First-principles data

When Ga2AlSb2As (space group #20) is calculated with GGA-PBEsol, the heat of formation is -0.19 eV atom⁻¹.
When MnFe5Al4 (space group #123) is calculated with LDA (remark: doubtful), the heat of formation is -0.35 eV atom⁻¹.
We ran GGA-PBEsol on USn (space group #166) and found that its density is 13.05 g/cm³, its avg. NN distance r_NN is 3.081 angstrom, its unit cell dimension a is 3.081 angstrom, its length of lattice vector c is 16.57 angstrom and its minimum distance from Sn to any other atom is 3.081 angstrom.
We ran GGA-PBEsol on Ti3TaAl2N2 (space group P-3m1) (-1.5% uniaxial strain along [11-20]) and found that its calculated band gap is 0.00 eV.
We ran MS-PBEl on Co2Pt (space group #63) (-3.6% uniaxial strain along [100]) and found that its calculated band gap is 0.00 eV.
We ran PET-OMat-S+D3(BJ) (machine-learned potential) on Ga2TeSe (space group #156) (remark: without LO-TO splitting) and found that its highest-frequency Γ mode without LO–TO splitting is 285 cm-1.
When Cu2HgGa2S5 (space group Cm) is calculated with MACE-MPA-0 (machine-learned potential) (remark: without LO-TO splitting), the highest-frequency Γ mode without LO–TO splitting is 339 cm-1.
We ran r²SCAN on CdZrN2 (space group #156) and found that its Debye temperature from elastic wave velocities is 410.0 K.
When VGe2 (space group I4/mmm) is calculated with GGA-PBEsol, the Debye temperature from elastic wave velocities is 524.3 K.
We ran HSEsol on Cu2In2Te3S (space group C2) and found that its calculated band gap is 0.92 eV.
When TiPt3S4Se4 (space group P3m1) (at 1 GPa) is calculated with rev-vdW-DF2, the volume per atom is 19.5 Å^3/atom.
We ran LDA on Zr4S2Se5Te (space group P3m1) (-1.5% biaxial strain in the (0001) plane) and found that its density of electronic states g(E) within roughly 0.4 eV on either side of the Fermi level is 0.212 states/eV per atom.
When Fe2Pd4SeS3 (space group #8) is calculated with r²SCAN+rVV10, the heat of formation is -0.31 eV atom⁻¹.
We ran PET-OMAD-S (machine-learned potential) on Sc2RuAu (space group P4/mmm) and found that its ΔE relative to the Fm-3m configuration is -74.42 meV/atom.
We ran r²SCAN on trigonal BaSi2 (+1.5% biaxial strain in the (11-20) plane) and found that its unit cell dimension a is 4.092 angstrom, its length of lattice vector c is 5.456 angstrom, its density is 4.105 g/cm³, its avg. NN distance r_NN is 2.741 angstrom, its shortest center-to-vertex distance in the Ba coordination polyhedron is 3.329 angstrom and its longest Ba–neighbour distance in the first coordination sphere is 3.359 angstrom. Experiment gives BaSi2 (high-pressure form, EuGe2 type, P-3m1) a density of 4.26 g/cm³. Experiment gives unstrained BaSi2 (P-3m1) a = 4.047, c = 5.33 Å (diffraction).
We ran r²SCAN on Fe3SiO (space group #63) and found that its density is 6.304 g/cm³, its avg. NN distance r_NN is 2.113 angstrom, its unit cell dimension a is 2.623 angstrom, its lattice constant b is 11.24 angstrom, its length of lattice vector c is 7.563 angstrom and its average of the 2 shortest interatomic distances from the Fe site is 2.061 angstrom.